First-principles data

GGA-PBEsol run on B2 AlRu (Pm-3m) finished: bulk modulus B = 221 GPa; vs observed: bulk modulus = 208 GPa
SCC-DFTB (tight binding) run on Si (elemental silicon) finished: bulk modulus B = 98 GPa; vs observed: bulk modulus = 97.8 GPa (single crystal, 293 K, from single-crystal elastic constants)
PET-OMat-S (machine-learned potential) run on Hf6Si7Ta (C2/m) finished: bulk modulus B = 119 GPa
GGA-PBEsol run on TaRuCo2 (P4/mmm) finished: bulk modulus B = 283 GPa
GGA-PBEsol run on InSb (indium monoantimonide) finished: bulk modulus B = 44 GPa; vs observed: bulk modulus = 46.7 GPa
GGA-PBEsol run on NiPd2Zn (P4/mmm) finished: bulk modulus B = 185 GPa
DFT-LDA run on CMoNZr (R3m) finished: bulk modulus B = 310 GPa
SevenNet-l3i5 (machine-learned potential) run on Bi2CaMg2 (P-3m1) finished: bulk modulus B = 35 GPa; vs observed: bulk modulus = 37 GPa (synchrotron XRD in a diamond anvil cell)
PET-MAD-S 1.6 (machine-learned potential) run on YScN2 (P3m1) finished: bulk modulus B = 164 GPa
GGA-PBEsol run on BaC2O6Zn (R-3m) finished: bulk modulus B = 85 GPa
PET-OMat-S (machine-learned potential) run on CoNiPt2 (R-3m) finished: bulk modulus B = 203 GPa
MACE-MPA-0 (machine-learned potential) run on Ge3Si2Sn (Cm), Cm-ordered finished: bulk modulus B = 63 GPa
PET-OMAD-S (machine-learned potential) run on Al2Sn (I4/mmm) (remark: doubtful: it relaxed to a cell whose proportions differ from the given one's by over 8%) finished: bulk modulus B = 60 GPa
MACE-MPA-0 (machine-learned potential) run on Fe3Sn2Ti3 (P-6m2) finished: bulk modulus B = 91 GPa
GFN1-xTB (tight binding) run on Si7Sn3 (R3m) finished: bulk modulus B = 65 GPa
GGA-PBEsol run on InN2Sc (P3m1) finished: bulk modulus B = 196 GPa